Calculated properties

| Formula | Space group | Case | expt. | Method | Remark | Result |
|---|---|---|---|---|---|---|
| GaAlBN3 | P3m1 | under 7.5 GPa pressure | - | PBEsol | - | unit cell dimension a 2.929 Å; c-axis length 7.245 Å; D_calc 4.613 g cm⁻³; mean distance to the closest neighbouring atom 1.717 Å; smallest first-neighbour distance of nitrogen 1.505 Å; distance from N to its farthest first-shell neighbor 1.914 Å |
| WGeSi | Cm | +2.4% uniaxial strain along [100] | - | SevenNet-l3i5 (machine-learned potential) | - | volume per atom 14.6 Å^3/atom |
| Cd2ZnTe3 | I-4m2 | -3% axial strain in the [001] direction | - | bond-order (force field) | - | volume per atom 31.5 Å^3/atom |
| GaAl2N3 | P3m1 | - | - | LDA | - | orientationally averaged effective hole mass (harmonic average) 0.693 m₀ |
| WMo3S3Se5 | P3m1 | +2.4% biaxial strain parallel to (0001), zero out-of-plane strain | - | rev-vdW-DF2 | doubtful: the gap is so narrow that the bands may be inverted | orientationally averaged effective hole mass (harmonic average) 0.820 m₀ |
| SnS2 | I-42d | - | SnS2 (CdI2 type, P-3m1): smallest direct gap 2.88 eV (single crystal, forbidden direct transitions, optical absorption) | LDA | - | calculated direct band gap 1.591 eV |
| HfSnS2Se2 | P3m1 | ε = -2.25% along [11-20], all other strain components zero | - | GW (G0W0@PBE) | - | calculated direct band gap 2.002 eV |
| SnSi4C5 | I-4m2 | +0.75% biaxial strain in the (001) plane | - | PBE0 | - | calculated energy band gap 2.72 eV |
| Ce3Sn | Pm-3m | - | volume 29.90 Å³/atom (diffraction) | PET-OMat-S (machine-learned potential) | - | volume per atom 27.6 Å^3/atom |
| YCl3 (yttrium trichloride) | R-3 | under 1 GPa pressure | - | rSCAN | - | calculated energy band gap 4.92 eV |
| Ta2GeSi3 | C2 | - | - | PBEsol | - | formation enthalpy -0.45 eV atom⁻¹ |
| InBi (indium monobismuthide) | Immm | +1% axial strain in the [100] direction | - | PBEsol | doubtful | E_strain 0.887 meV per atom |
| LiCaSn | P-6m2 | - | - | WC | - | frequency of the lowest Γ-point optical mode (negative values denote imaginary frequencies) 65.86 cm-1 |
| SiC (carborundum) | Pmma | - | SiC (3-layer polytype, F-43m): highest zone-centre phonon 795 cm⁻¹ (Raman) | PBE | without LO-TO splitting | highest-frequency Γ mode without LO–TO splitting 964 cm-1 |
| Sr3V2O5Br2 | I4/mmm | - | - | MACE-MPA-0 (machine-learned potential) | doubtful: it relaxed to a cell whose proportions differ from the given one's by over 8%; without LO-TO splitting | highest-frequency Γ mode without LO–TO splitting 485 cm-1 |
| Cu3Zn | Pmmm | - | - | PBEsol | - | unit cell dimension a 2.587 Å; lattice constant b 3.597 Å; c-axis length 5.112 Å; D_calc 8.936 g cm⁻³; mean distance to the closest neighbouring atom 2.535 Å |